Within evGW@r2SCAN, YAl3B4O12 (No. 155) (at p = 16 GPa) is found to have a calculated band gap Eg of 9.5 eV. Measurements on YAl3B4O12 (R32) at ambient pressure find an optical gap of 7.29 eV (vacuum-ultraviolet transmission cutoff). Within DFT-LDA, thortveitite-type Mn2P2O7 (C2/m) is found to have a calculated band gap Eg of 1.5 eV. Pd2AuMg (No. 131) (+1.5% [110] uniaxial strain, lateral dimensions fixed) was studied in DFT (PBEsol), where its calculated band gap Eg equals 0.0 eV. Co4PtAl5 (No. 123) was studied in DFT-LDA, where its calculated band gap Eg equals 0.0 eV. Within HSE06 hybrid DFT, Hg2Cd4S3Se3 (No. 156) ((0001) biaxial strain, ε = -0.8%) is found to have a calculated band gap Eg of 1.0 eV. Within DFT-LDA, SrAs (No. 12) is found to have a calculated band gap Eg of 0.0 eV. Al2Ga6P2Sb5As (No. 8) was studied in M06-SX, where its calculated band gap Eg equals 0.6 eV. MgZn2HgSe4 (No. 42) was studied in HSE06 hybrid DFT, where its calculated band gap Eg equals 1.9 eV. Within DFT (PBEsol), Mn5In2Al (No. 139) is found to have a calculated band gap Eg of 0.0 eV. Within TPSS, MoRh2Ga (No. 139) is found to have a calculated band gap Eg of 0.0 eV. Mg2TiSiN4 (No. 31) ((001) biaxial strain, ε = +0.5%) was studied in HSE06 hybrid DFT, where its calculated band gap Eg equals 4.0 eV. Within DFT (PBEsol), Y2Zr6SO (No. 225) (with the lattice vectors of Sc2Zr6SO) is found to have a calculated band gap Eg of 0.0 eV. Ti5Te4 (No. 87) (under uniaxial strain of -2% in the [110] direction) was studied in r2SCAN meta-GGA, where its calculated band gap Eg equals 0.0 eV. Within r2SCAN0, BaHfBi2O8 (No. 12) is found to have a calculated band gap Eg of 3.2 eV. TiPt2Al5 (No. 139) (under uniaxial strain of -1.2% in the [100] direction) was studied in r2SCAN+SOC, where its calculated band gap Eg equals 0.0 eV. TiVMo2O6 (No. 146) (under uniaxial strain of -2% in the [0001] direction) was studied in r2SCAN meta-GGA, where its calculated band gap Eg equals 0.0 eV.